Crystal; Space group; System; Theory; Computed band gap [eV]; expt.
AgAlGeS4; I-4; -; HSE; 3.42; -
ZrSnPt2Se8; P1; +2% biaxial strain in the (001) plane, other dimensions held; GW (G0W0@r2SCAN); 1.24; -
KNaSr2Cl6; R3; -; HSE; 6.67; -
AgCuIn2Se4; I-42m; -; HSE; 0.62; AgCuIn2Se4 (alloy, I-42d): band gap 1.14 eV (film, optical absorption)
Co4Pt5Cu; P4/mmm; -; HISS; 0.00; -
BaLaFeTaO6; I-4; -; PBEsol+DMFT; 2.13; -
Nb2Ni3Si4; P-3m1; -; HSE; 0.00; -
La4Ti3O12; R-3; -3% biaxial strain in the (11-20) plane; r²SCAN; 3.17; unstrained La4Ti3O12 (R-3): band gap 3.95 eV (powder, diffuse reflectance onset)
Ba3GeSe4; P4/mmm; -; GGA-PBEsol; 1.20; -
NaLi2MoO4; I-42m; -; HSE; 1.99; -
Ca6SO2Br6; P-31m; -; r2SCAN+D3(BJ); 3.85; -
β-InSe; -; at 0.5 GPa; HSE06+D3; 1.25; InSe (P63/mmc) at ambient pressure: band gap 1.27 eV (300 K, optical absorption)
BaCaPb; Pnma; at 1 GPa; HSE; 0.60; -
C10H4F3NO2S; P2_1/c; at 4 GPa; DD-r2SCANH; 4.90; -
Sr2FeZnO6; Fm-3m; at 9 GPa; HSE; 0.00; -
Ti3Ge2SiN8; R3m; -; HSE; 0.61; -
MgPd3Cu2; P-3m1; +4.5% biaxial strain in the (10-10) plane, other dimensions held; GGA-PBEsol; 0.00; -
TiSn2O6; P-31c; -; MN15; 6.06; -
CrCu3; Pmmn; +2% biaxial strain in the (001) plane, other dimensions held; GGA-PBEsol; 0.00; -
Zr2MnZn; P4/mmm; at 5 GPa; mBEEF; 0.00; -
Ga2TeSe2; P1; -; HSEsol; 1.92; -
CdAuF5; P-1; -2.25% biaxial strain in the (001) plane; GW (G0W0@HSE06); 6.70; -
C8H8I4; P21/c; -; DSH; 4.50; -
V3ZrS8; R-3m; -; PBEsol+DMFT; 0.00; -